1. trigonal Nb₂C (niobium hemicarbide) in P-3m1: PET-OMAD-S (machine-learned potential) mean atomic volume 13.8 Å^3/atom
2. WS3 in P6/mmm: DFT (PBE) mean atomic volume 28.0 Å^3/atom
3. orthorhombic Y₄Al₄Ge₃Si in Amm2, under biaxial strain of +3% in the (001) plane: DFT (LDA) mean atomic volume 19.8 Å^3/atom
4. monoclinic Cu₂GaAlO₄ in P2/m, at 10 gigapascals: DFT (PBE) mean atomic volume 10.2 Å^3/atom
5. hexagonal Ca₃TaCAs₂ in P-6m2: MACE-MPA-0 (machine-learned potential) mean atomic volume 22.7 Å^3/atom
6. Mo4SSe7 in Cm, +0.8% uniaxial strain along [010]: GFN1-xTB (tight binding) (remark: doubtful: it relaxed to a cell whose proportions differ from the given one's by over 8%) mean atomic volume 20.1 Å^3/atom
7. trigonal SnCSi₂Te₈ in P3m1: DFT (PBEsol) mean atomic volume 52.8 Å^3/atom
8. MnFe2Si in Fm-3m, +2% uniaxial strain along [111]: DFT (PBEsol) mean atomic volume 10.6 Å^3/atom; vs experimental value: unstrained MnFe2Si (Fm-3m): volume 10.92 Å³/atom (diffraction)
9. wurtzite magnesium telluride, under biaxial strain of +1.6% in the (11-20) plane: PET-MAD-S 1.6 (machine-learned potential) mean atomic volume 34.4 Å^3/atom; vs experimental value: unstrained MgTe (P63mc): volume 32.42 Å³/atom (diffraction)
10. tetragonal Ga₂PSb in P-4m2, under biaxial strain of -2.4% in the (001) plane: CHGNet 0.3.0+D3(BJ) (machine-learned potential) (remark: doubtful: it relaxed to a cell whose proportions differ from the given one's by over 8%) mean atomic volume 23.4 Å^3/atom
11. trigonal LaAgOS (lanthanum silver oxysulfide) in P3m1: LAK (remark: doubtful: this method may have relaxed the cell to another structure than the given one) mean atomic volume 23.1 Å^3/atom; vs experimental value: LaAgOS (P4/nmm): volume 18.74 Å³/atom (diffraction)
12. monoclinic RuCo₂NiSi₈ in C2/m: GFN1-xTB (tight binding) mean atomic volume 14.6 Å^3/atom
13. rhombohedral ScBN₂ in R3m: rSCAN mean atomic volume 9.9 Å^3/atom
14. inverse perovskite Ca₃PbO, -1% axial strain in the [110] direction: MACE-MPA-0 (machine-learned potential) mean atomic volume 23.5 Å^3/atom; vs experimental value: unstrained Ca3PbO (Pm-3m): volume 22.77 Å³/atom (diffraction)
15. hexagonal AgZn₃ in P-6m2, under biaxial strain of +1.2% in the (0001) plane: optB88-vdW mean atomic volume 16.2 Å^3/atom
16. monoclinic Ni₂GeSi in P2₁, under biaxial strain of -0.5% in the (001) plane: DFT (PBEsol) mean atomic volume 11.9 Å^3/atom